Calculated properties

With RPBE, we obtain for InAlN2 (R-3m) a volume per atom of 10.8 A^3/atom.

Calculations on O₇Sc₃Ta (C222₁, No. 20) with MACE-MPA-0 (machine-learned potential) yield a formation energy per atom of -3.43 eV atom⁻¹.

Calculations on NbS₈W₃ (P-6m2, No. 187) with RPBE (remark: doubtful) yield a DOS near EF (about ±0.4 eV) of 0.186 states/eV per atom.

With MACE-MPA-0 (machine-learned potential), we obtain for Bi₂O₆Sr (P-31m, No. 162) (+3% uniaxial strain along [0001]) a volume per atom of 17.2 A^3/atom. As measured, unstrained Bi2O6Sr (P-31m) has a volume of 15.77 Å³/atom (diffraction).

Calculations on an ultrathin sheet of Hf₂S₂Se₄Zr (+2.25% uniaxial strain in its plane, at right angles to a shortest lattice vector, other dimensions held) with LDA (remark: doubtful) yield an ionization potential of 5.97 eV.

Calculations on a sheet of In3GaSe4 (+1.2% uniaxial strain in its plane, at right angles to a shortest lattice vector) with PBE (remark: doubtful) yield a direction-averaged hole mass mh (harmonic mean) of 2.750 m0.

With PET-OMat-S (machine-learned potential), we obtain for Fe3Ni3C2 (C2) (-4.5% uniaxial strain along [001]) an E_strain of 12.01 meV atom⁻¹ and a uniaxial stress (tension positive) of -8.570 GPa.

Calculations on ZrTi3O8 (P2/m) with LDA (remark: without LO-TO splitting) yield a highest Γ-point phonon frequency of 811 cm-1.

With r2SCAN, we obtain for K2PbZnAs2 (P-6m2) (on the lattice of K2HgZnAs2) (remark: doubtful) a DOS near EF (about ±0.2 eV) of 0.282 states/eV per atom.

With MACE-MPA-0 (machine-learned potential), we obtain for K2BiSbO6 (R3) (-4.5% biaxial strain in the (10-10) plane) a volume per atom of 15.9 A^3/atom.

With PBEsol, we obtain for Sn2Si3 (Imm2) (-1% biaxial strain in the (100) plane) a lattice parameter along the a axis of 4.146 Å, a lattice constant b of 20.57 Å, a lattice parameter c of 5.841 Å, a calculated density of 4.289 g/cc, an average nearest-neighbour interatomic distance of 2.443 Å and a distance from silicon to the closest atom in its first coordination shell of 2.331 Å.

With PBEsol, we obtain for AuHf₂ (I4/mmm, No. 139) (-1.5% biaxial strain in the (001) plane) a DOS near EF (about ±0.2 eV) of 0.376 states/eV per atom, a mean carrier speed at the Fermi energy of 5.066 10⁵ m/s, an E_strain of 4.140 meV atom⁻¹ and a mean in-plane stress σ∥ (positive = tensile) of -2.328 GPa.